First-principles data

compound & symmetry & case & lab value & functional & remark & result \\
\hline
tetragonal InNaClI & P4/mmm & in the NaLiClI lattice & - & DFT (PBEsol) & - & computed VBM–CBM gap 0.00 eV \\
trigonal HfTaSi & P3₂12 & - & - & AM05 & - & electronic density of states near the Fermi level (within about 0.2 eV) 0.676 states/eV per atom \\
monoclinic Y₂La₄O₉ & C2/m & +1.6% equibiaxial strain in (001), other strain components zero & - & r2SCAN meta-GGA & - & computed VBM–CBM gap 4.24 eV \\
orthorhombic V₂PBr & Amm2 & P = 5 GPa & - & DFT (PBE) & - & cell length a 6.581 Å; cell parameter along the b axis 3.241 Å; unit-cell parameter c 5.851 Å; mass per unit volume 5.662 g/cc; average nearest-neighbour interatomic distance 2.384 Å; smallest first-neighbour distance of phosphorus 2.294 Å \\
rhombohedral ordered In₀.₈Al₀.₂P & R3m & - & - & PET-OMat-S+D3(BJ) (machine-learned potential) & - & cell volume per atom 24.4 Å^3/atom \\
rhombohedral Sc₂BiTiO₆ & R32 & - & - & DFT (PBE) & - & cell volume per atom 12.9 Å^3/atom \\
hexagonal MoZrS₄ & P6̄m2 & +1.6% [0001] uniaxial strain & - & PBE+D3(BJ) & - & cell volume per atom 19.6 Å^3/atom \\
trigonal La₂O₂Se & P3̄m1 & biaxially strained by +0.5% in the (101̄0) plane & - & DFT (PBEsol) & doubtful & electron effective mass 0.86 m_e \\
Ge4S2SeTe & Pm & +1% biaxial strain in the (001) plane & - & HSE06@PBE & - & computed minimum direct band gap 1.190 eV \\
orthorhombic SnSrO₃ & Imma & biaxially strained by +1.5% in the (001) plane & - & PBE+D3(BJ) & - & strain-induced change in total energy 4.635 meV atom⁻¹; average in-plane normal stress (+ tensile, − compressive) 3.488 GPa \\
LiAg & Cmcm & - & - & r2SCAN meta-GGA & - & E_f -0.14 eV/atom \\
tetragonal WSe₃ & P4/ncc & biaxially strained by -0.5% in the (001) plane & - & PBE+D3(BJ) & - & electron effective mass 0.31 m_e \\
zinc-blende BiGa & - & -0.5% [110] uniaxial strain & - & PET-OMAD-S (machine-learned potential) & - & strain-induced change in total energy 0.109 meV atom⁻¹; uniaxial normal stress (compression negative) -0.223 GPa \\
4H-GaSe & - & - & volume = 24.41 Å³/atom (diffraction) & MACE-MPA-0+D3(BJ) (machine-learned potential) & - & cell volume per atom 24.7 Å^3/atom \\
Na4Cl3Br & I4/mmm & - & - & MACE-MPA-0+D3(BJ) (machine-learned potential) & - & cell volume per atom 22.8 Å^3/atom \\
cubic Al₃Rh & Pm3̄m & -1% [111] uniaxial strain & - & DFT (PBE) & - & electronic density of states near the Fermi level (within about 0.2 eV) 0.325 states/eV per atom; ⟨vF⟩ 6.031 10⁵ m/s; strain-induced change in total energy 0.677 meV atom⁻¹; uniaxial normal stress (compression negative) -1.541 GPa \\